Simulation summary

Formula, Symmetry, System, measured, Theory, Remark, Result
Zn3Si4H4Br6, #164, -, -, "r2SCAN+rVV10 with independent particles and HSE06's gap, where absorption reaches 1 per μm", "by direct transitions alone, 1.13 eV above the indirect gap", optical absorption edge taken at α = 1 μm⁻¹ 3.24 eV
Li12Ca2La2Te3, P4/nmm, -, -, PBEsol, -, calculated density 2.84 g/cm³; ΔE vs. competing phases 25 meV/atom; density of states at the Fermi level 0.52 per eV per atom
ScNb3O6, #167, -, -, HSE06, -, calculated minimum direct band gap 1.94 eV; calculated band-gap energy (incl. SOC) 1.89 eV; calculated density 5.93 g/cm³; ΔE vs. competing phases -49 meV/atom
ullmannite-type PdSbTe, -, -, -, r2SCAN+rVV10, -, V_zz(Sb) 21.42 10²¹ V/m²; η_Q(Sb) 0.00; highest nuclear quadrupole resonance frequency of ¹²¹Sb 84.4 MHz
CsSnAs, #186, -, -, r2SCAN, -, magnetization M 0.00 Bohr magnetons per atom
Al2GeTe, I-42d, temperature: 300, -, r2SCAN, -, "largest principal value of the r2SCAN BTE lattice thermal conductivity tensor at room temperature 22.83 W m-1 K-1; isotopically pure average lattice thermal conductivity at room temperature (r2SCAN, BTE) 23.59 W m-1 K-1; 4-phonon to total scattering rate ratio for heat-carrying modes (phonon BTE, r2SCAN, 300 K) 9.0 %; MFP below which phonons contribute 50% of κ_lat at room temperature (r²SCAN, BTE) 379.2 nm; aa component of the lattice thermal conductivity tensor at room temperature (BTE with r2SCAN force constants) 22.83 W m-1 K-1; BTE-calculated b-direction phonon thermal conductivity κ_ph at room temperature in r2SCAN 22.83 W m-1 K-1"
Ca2OBr2, #14, -, -, HSE06, -, calculated band gap 5.44 eV
(113) Bi2Ti2O7 surface, #92, -, -, r2SCAN, -, surface energy γ 0.84 J m⁻²
Sr(VO)2(PO4)2, #43, -, -, r2SCAN+U, -, calculated density 3.96 g/cm³; ΔE vs. competing phases -3 meV/atom
NaAsTe2, I41md, -, -, r2SCAN, -, formation energy -0.39 eV atom⁻¹
SrZr2N3, P-3m1, -, -, r2SCAN+rVV10, -, shear modulus 137 GPa; Young's modulus E 332 GPa
Ag2MoO4, #227, -, "optical gap 3.38 eV (the highest of five samples, the lowest being 3.30 eV, at an unstated temperature, by diffuse reflectance, on a powder)", HSE06, -, calculated band gap 3.65 eV
Ag4PbP12, P21/c, -, -, r2SCAN, -, shear modulus 28 GPa; Young's modulus E 72 GPa
CsB3Se5, P21/c, "gap: HSE06, wavelength: 589, thickness: 500", -, "an independent-particle absorption spectrum (r2SCAN, shifted to HSE06's gap)", -, calculated energy of the absorption threshold above the fundamental gap 0.23 eV; n at 589 nm 2.40; 589 nm birefringence 0.067
W2Tc5Ge2, #107, -, -, r2SCAN, -, calculated density 12.72 g/cm³; ΔE vs. competing phases 60 meV/atom; cohesive energy E_c 6.14 eV atom⁻¹; density of states at the Fermi level 0.72 per eV per atom
Ru2B3, #166, -, -, r2SCAN, -, TDDFT absorption depth at 30.4 nm 23.4 nm; TDDFT absorption depth at 58.4 nm 5.1 nm; reflectance at a wavelength of 30.4 nm from time-dependent density functional theory 1.37 %; reflectance at a wavelength of 58.4 nm from time-dependent density functional theory 34.0 %